Computed values

BaSiP2 (C2/c)
functional: r2SCAN+rVV10
volume: 24.5 Å³/atom

Ta5Re3 (Im-3m)
functional: r2SCAN
volume: 16.5 Å³/atom

CaIr2GaSi (P4/nmm)
functional: r2SCAN
volume: 17.2 Å³/atom

antifluorite Li2Se
functional: r2SCAN
volume: 17.9 Å³/atom
measured: volume = 18.05 Å³/atom (diffraction)